Simulation summary

| Compound | Space group | Case | expt. | Method | Remark | Result |
|---|---|---|---|---|---|---|
| monoclinic BaScHfSbSe$_6$ | No. 7 | - | - | HSEsol | - | static permittivity 23.0 |
| cubic In$_4$Bi$_3$ | No. 220 | - | - | r2SCAN+rVV10 | - | bulk modulus 50 GPa |
| cubic La$_6$In$_2$B | No. 225 | - | - | r2SCAN | - | volume 31.4 Å³ per atom |
| alpha-Sr$_2$VO$_4$ | - | double counting: following, bands: r2scan, kelvin: 600 | - | r2SCAN+DMFT at 600 K | - | resistivity's change with a tenth of the assumed scattering rate 54 % |
| trigonal K$_2$HfTe$_2$Br | No. 164 | - | - | r2SCAN+rVV10 | the magnetic order is undecided | net moment 0.03 μB per atom |
| Nb4SeS3 | P-6m2 | - | - | PBEsol | - | energy of formation -0.99 eV per atom |
| RuOs3Al12 | Pmm2 | - | - | HSE06 | - | volume 15.3 Å³ per atom |
| rhombohedral MgScAlTiO$_6$ | No. 146 | - | - | r2SCAN | - | volume 10.1 Å³ per atom |
| monoclinic NO$_2$F | No. 15 | (110) face | - | r2SCAN+rVV10 | - | surface energy 0.10 J/m² |
| monoclinic MgP$_4$Te | No. 7 | gap: HSE06, wavelength: 589, thickness: 500 | - | r2SCAN+rVV10 with independent particles and HSE06's gap, at long wavelengths | - | long-wave refractive index by independent particles 2.91; long-wave birefringence by independent particles 0.510 |
| vaterite-type TbBO$_3$ | No. 15 | - | - | a learned potential, quasi-harmonic to first order, on a structure that the potential relaxed and DFT didn't | - | mean linear thermal expansion at 300 K by a learned potential 6.2 10⁻⁶/K; mean linear thermal expansion from 300 to 1000 K by a learned potential 7.6 10⁻⁶/K; mean Grüneisen parameter at 300 K by a learned potential 1.31; thermal pressure coefficient at 300 K by a learned potential 3.11 MPa/K |
| hexagonal RuOs$_3$ | No. 194 | (0001) face | - | r2SCAN | - | work function 5.30 eV |
| cubic AgInS$_2$ | No. 227 | - | AgInS2 (R-3m): volume = 19.76 Å³/atom (diffraction) | HSE06 | - | volume 20.0 Å³ per atom |
| monoclinic Cu$_2$Ta$_3$NbO$_{11}$ | No. 9 | - | - | r2SCAN+U | - | shear modulus 61 GPa; Young's modulus 164 GPa |
| cubic Tl$_3$AsS$_3$ | No. 198 | (100) face | - | r2SCAN+rVV10 | - | surface energy 0.32 J/m² |
| triclinic KNaSnSi$_3$As$_6$ | No. 2 | - | - | r2SCAN | - | volume 25.8 Å³ per atom |